Calculated properties

HSEsol run on Mg2S4SeZn3 (R3m, #160) finished: calculated max. energy gap near EF = 2.849 eV, calculated HOMO-LUMO gap = 2.849 eV
PBEsol run on KNbO3 (Amm2), neutral O vacancy (5-fold site), 30-atom cell finished: calculated max. energy gap near EF = 1.699 eV, calculated HOMO-LUMO gap = 0.000 eV
PBE0@PBE run on GeN8Si5 (Pm, #6), carbon incorporated on the nitrogen sublattice (site 1 of 8), site fraction 1/16 (remark: doubtful) finished: calculated max. energy gap near EF = 2.405 eV
HSEsol run on MgO5Zn4 (R-3m, #166) finished: calculated max. energy gap near EF = 3.103 eV, calculated HOMO-LUMO gap = 3.103 eV [observed: Zn0.8Mg0.2O (alloy, wurtzite, P63mc): optical gap = 3.75 eV (film, 300 K, nominal composition, Mg fraction 0.1725 by EDX, Tauc plot of absorption)]
revTPSS run on Al2AsSb (R3m, #160) finished: calculated max. energy gap near EF = 0.695 eV, calculated HOMO-LUMO gap = 0.695 eV
TPSS run on HfO4Si (F-43m, #216), aluminum incorporated on the silicon sublattice, site fraction 1/4 finished: calculated max. energy gap near EF = 4.983 eV, calculated HOMO-LUMO gap = 0.000 eV [observed: undoped HfO4Si (amorphous): band gap = 6.0 eV]
LDA run on GeO4Zr (P4/nbm, #125), neutral fluorine in an interstitial position, 24-site supercell finished: calculated max. energy gap near EF = 3.489 eV, calculated HOMO-LUMO gap = 0.000 eV
PBE run on MoTe8W3 (Pmm2, #25) finished: calculated max. energy gap near EF = 0.762 eV, calculated HOMO-LUMO gap = 0.762 eV
r2SCAN+rVV10 run on Al3GaN4 (P-43m, #215) finished: calculated max. energy gap near EF = 3.962 eV, calculated HOMO-LUMO gap = 3.962 eV [observed: Al0.75Ga0.25N (alloy, wurtzite, P63mc): band gap = 5.25 eV (film, 300 K, deep-UV photoluminescence)]
HSE06 run on NaFeF3 (Cmcm), neutral H interstitial, 30-atom cell (remark: doubtful) finished: calculated max. energy gap near EF = 1.567 eV
HSE06@PBE run on Bi3SbSe2Te4, isolated sheet finished: calculated max. energy gap near EF = 1.399 eV, calculated HOMO-LUMO gap = 1.399 eV
PBE+D3(BJ) run on vacancy-ordered double perovskite Cl6Rb2Sn (Fm-3m, #225) finished: calculated max. energy gap near EF = 2.409 eV, calculated HOMO-LUMO gap = 2.409 eV [observed: optical gap = 4.42 eV (powder, diffuse reflectance)]
HSEsol run on WZ AsIn, oxygen incorporated on the arsenic sublattice, -2% biaxial strain in the (0001) plane, 1/18 doping finished: calculated max. energy gap near EF = 0.278 eV, calculated HOMO-LUMO gap = 0.000 eV, net μ_spin per cell = 1 Bohr magnetons, maximum local spin moment = 0.041 Bohr magnetons [observed: AsIn (wurtzite, P63mc): band gap = 0.48 eV (nanostructure, 10 K, polarized photocurrent spectroscopy)]
HSE06 run on InN6Sc5 (P-3m1, #164), neutral scandium vacancy (site 3 of 3), 48-site supercell finished: calculated max. energy gap near EF = 1.416 eV, calculated HOMO-LUMO gap = 0.000 eV, maximum local spin moment = 0.147 Bohr magnetons
HSE06 run on C3Si2Ti (P6_3mc, #186), nitrogen incorporated on the carbon sublattice (next to 4 Si), x_N = 5.56% finished: calculated max. energy gap near EF = 1.605 eV, calculated HOMO-LUMO gap = 0.000 eV
LDA run on 21R-CSi finished: calculated max. energy gap near EF = 1.871 eV, calculated HOMO-LUMO gap = 1.871 eV [observed: band gap = 2.86 eV (21R, 4.2 K, indirect, exciton gap (exciton binding energy not added))]
HSE06@PBE run on Ag2Cl5Na3 (C2/m, #12) finished: calculated max. energy gap near EF = 4.147 eV, calculated HOMO-LUMO gap = 4.147 eV
PBE0@PBE run on t-BaF4Sn, gallium incorporated on the tin sublattice, site fraction 1/4 (remark: doubtful) finished: calculated max. energy gap near EF = 2.639 eV
PW91 run on MgS6Zn5 (P3m1, #156) finished: calculated max. energy gap near EF = 2.085 eV, calculated HOMO-LUMO gap = 2.085 eV
HSEsol run on Al4GaSb5 (R3m, #160), neutral gallium vacancy, 40-site supercell (remark: doubtful: the moment doesn't fit the electron count, so bands are partly filled on this k-mesh) finished: calculated max. energy gap near EF = 0.820 eV, calculated HOMO-LUMO gap = 0.000 eV, net μ_spin per cell = 1.25 Bohr magnetons, maximum local spin moment = 0.149 Bohr magnetons [observed: Al0.8Ga0.2Sb (alloy, F-43m): band gap = 1.49 eV (300 K, cast ingot, p-type 8.6e17 to 2.8e18 cm-3, optical)]
PBE run on ScGaN2 (R-3m), Si substituting for N, 12.5% Si finished: calculated max. energy gap near EF = 1.076 eV, calculated HOMO-LUMO gap = 0.000 eV
HSE06@PBE run on Ge3N8Si3 (P-6, #174), neutral germanium vacancy, 42-site supercell finished: calculated max. energy gap near EF = 2.440 eV, calculated HOMO-LUMO gap = 0.965 eV, net μ_spin per cell = 3.998 Bohr magnetons, maximum local spin moment = 0.344 Bohr magnetons
PBE run on zinc-blende ZnS (F-43m) finished: calculated max. energy gap near EF = 2.143 eV, calculated HOMO-LUMO gap = 2.143 eV [observed: band gap = 3.68 eV (zinc blende, direct, bulk)]
HSE06 run on Al7GaN8 (Pm, #6) finished: calculated max. energy gap near EF = 5.219 eV, calculated HOMO-LUMO gap = 5.219 eV